PBE+U gives cubic perovskite PbTiO3 a volume of 12.6 Å³ per atom. In experiments on PbTiO3 (P4mm), the volume is 12.66 Å³/atom (90 K, diffraction).

rev-vdW-DF2 predicts that monoclinic SnGeSSe in P2_1/m, monoclinic (under biaxial strain of -0.5% in the (001) plane) has a volume of 23.9 Å³ per atom.